Simulation summary

Crystal, Space group, Case, experiment, Theory, Result
Li2In2GeSe6, Cc, -, -, r2SCAN+rVV10, enthalpy of formation -0.82 eV atom⁻¹
B2 YAu(211), -, -, -, r2SCAN meta-GGA, WF 3.19 eV
Fe4B6O13, I-42m, -, -, "harmonic phonons (r2SCAN+U, with PBEsol+U's Born charges)", "lowest optical phonon frequency at Γ from r2SCAN+U (negative if imaginary) 118 1/cm; highest zone-centre mode frequency from r²SCAN+U, neglecting LO–TO splitting 1085 1/cm; r2SCAN+U frequency of the lowest cell-doubling zone-boundary phonon (imaginary modes listed as negative) 91 1/cm; imaginary soft-mode frequency from r2SCAN with a Hubbard U correction (most negative value, 0 if none) 0 1/cm; upper limit of the r²SCAN+U phonon spectrum 1167 1/cm; average vibrational frequency from r2SCAN with a Hubbard U correction 581 1/cm"
4H-SnS2, P63mc, -, "SnS2 (berndtite, P-3m1): formation enthalpy = -40 kcal/mol", HSE06+D3, enthalpy of formation -0.52 eV atom⁻¹
Na3ScBr6, "P2_1/c, no. 14", "element: Na, temperature: 600, vacancies: 2", -, "PET-MAD, by classical dynamics", "base-10 logarithm of the sodium tracer diffusivity D* (or its upper bound) at 600 K and 2% vacancies on the Na sublattice, by MD using a universal MLIP -7.11 cm²/s; log₁₀ Na-ion conductivity (or upper bound) at 600 K with 2% Na vacancies from MD with a universal interatomic potential -2.43 S/cm; activation energy for Na diffusion with 2% Na vacancies from MD with a universal potential 1.06 eV"
AgO, "I4_1/a, no. 88", -, AgO (P21/c): band gap = 1.0 eV (lower end of a quoted experimental range), r2SCAN meta-GGA, calculated E_g 0.24 eV
florenskyite (TiFeP), -, -, -, r2SCAN meta-GGA, enthalpy of formation -0.99 eV atom⁻¹
K2SrBe2F8, "R-3m, no. 166", -, -, r2SCAN meta-GGA, net spin moment 0.00 μB/atom
Li3ScBi2, "P-3m1, no. 164", -, -, r2SCAN meta-GGA, enthalpy of formation -0.69 eV atom⁻¹
CoTcCl5, "C2/m, no. 12", -, -, r2SCAN+U+rVV10, volumetric mass density 3.55 g cm⁻³; E_hull (compound itself excluded from the hull) 22 meV atom⁻¹
Os2TiSi, "Fm-3m, no. 225", -, -, DFT (PBE), net spin moment 0.00 μB/atom
YIrGa, "P-62m, no. 189", no spin, -, r2SCAN meta-GGA, average volume per atom 19.0 Å3/atom
Li5PrO4, "I-4, no. 82", -, -, r2SCAN meta-GGA, average volume per atom 9.6 Å3/atom
KSbTe2, I4/mcm, -, -, r2SCAN+rVV10, average volume per atom 35.3 Å3/atom
Ba2AsP5, P1, -, -, HSE06 hybrid DFT, calculated E_g 1.11 eV
Tl2Mn5Se6, F222, -, -, r2SCAN meta-GGA, maximum on-site magnetic moment 4.17 Bohr magnetons; saturation magnetisation μ_0M_s 0.16 T; magnetic energy difference ΔE = E_other − E_FM (lowest-energy other order) -338 meV per magnetic atom